crystal & space group & method & result & experiment \\
\hline
SrMoSiO5 & C2/c, no. 15 & r²SCAN+U and PBEsol+U & high-frequency dielectric constant 6.28; ionic part of the relative permittivity 11.4; RI 2.51; refractive index anisotropy (Δn) 1.364; sub-bandgap reflectance 0.184; electronic polarizability 15.6 Å³ per formula unit & - \\
Ba3Zr2TiO9 & P-3m1, no. 164 & DFT (r2SCAN) & high-frequency dielectric constant 4.90; ionic part of the relative permittivity 85.3; RI 2.21; refractive index anisotropy (Δn) 0.003; sub-bandgap reflectance 0.143; electronic polarizability 28.6 Å³ per formula unit & - \\
Gd2CF2 & P-3m1, no. 164 & hybrid DFT (HSE06) & high-frequency dielectric constant 5.92; RI 2.43; refractive index anisotropy (Δn) 0.590; sub-bandgap reflectance 0.174; electronic polarizability 11.5 Å³ per formula unit & - \\
CrGe2F6 & C2/c, no. 15 & r²SCAN+U+rVV10 and HSE06 & high-frequency dielectric constant 2.51; ionic part of the relative permittivity 4.82; RI 1.58; refractive index anisotropy (Δn) 0.052; sub-bandgap reflectance 0.051; electronic polarizability 11.8 Å³ per formula unit & - \\
CoF2 & Pa-3, no. 205 & hybrid DFT (HSE06) & high-frequency dielectric constant 2.55; RI 1.60; refractive index anisotropy (Δn) 0.000; sub-bandgap reflectance 0.053; electronic polarizability 2.62 Å³ per formula unit & CoF2 (P42/mnm): refractive index = 1.547 (at 589 nm, along c); CoF2 (rutile, P42/mnm): electronic permittivity = 2.25 (single crystal, in the basal plane, 300 K, infrared reflectivity) \\
Mg3N2 & Ia-3 & DFT (r2SCAN) & high-frequency dielectric constant 4.88; ionic part of the relative permittivity 4.85; RI 2.21; refractive index anisotropy (Δn) 0.000; sub-bandgap reflectance 0.142; electronic polarizability 8.25 Å³ per formula unit & Mg3N2 (Ia-3): refractive index = 2.3 (film, at 886 nm, spectroscopic ellipsometry) \\
full-Heusler Fe2TaAl & Fm-3m, no. 225 & DFT (r2SCAN) & high-frequency dielectric constant 27.4; ionic part of the relative permittivity 21.4; RI 5.24; refractive index anisotropy (Δn) 0.000; sub-bandgap reflectance 0.462; electronic polarizability 10.8 Å³ per formula unit & - \\
MnInAlF6 & P312, no. 149 & hybrid DFT (HSE06) & high-frequency dielectric constant 2.33; RI 1.53; refractive index anisotropy (Δn) 0.005; sub-bandgap reflectance 0.043; electronic polarizability 10.6 Å³ per formula unit & - \\
gamma-MnSe & - & r²SCAN and HSE06 & high-frequency dielectric constant 5.34; ionic part of the relative permittivity 2.50; RI 2.31; refractive index anisotropy (Δn) 0.028; sub-bandgap reflectance 0.157; electronic polarizability 7.06 Å³ per formula unit & MnSe (Fm-3m): refractive index = 2.83 (long-wavelength limit, n infinity); MnSe (α, Fm-3m): electronic permittivity = 8 (between 0.1 and 1.0 eV, infrared reflectivity dispersion analysis) \\
Tl2SnCl6 & Fm-3m, no. 225 & hybrid DFT (HSE06) & high-frequency dielectric constant 3.64; RI 1.91; refractive index anisotropy (Δn) 0.000; sub-bandgap reflectance 0.098; electronic polarizability 26.9 Å³ per formula unit & refractive index = 1.886 (powder, at 589 nm, grain immersion in white light) \\
olivine LiMgPO4 & - & hybrid DFT (HSE06) & high-frequency dielectric constant 2.55; RI 1.60; refractive index anisotropy (Δn) 0.019; sub-bandgap reflectance 0.053; electronic polarizability 5.66 Å³ per formula unit & - \\
beta-Zr2N2S & - & DFT (r2SCAN) & high-frequency dielectric constant 8.59; ionic part of the relative permittivity 13.1; RI 2.93; refractive index anisotropy (Δn) 0.013; sub-bandgap reflectance 0.241; electronic polarizability 12.5 Å³ per formula unit & - \\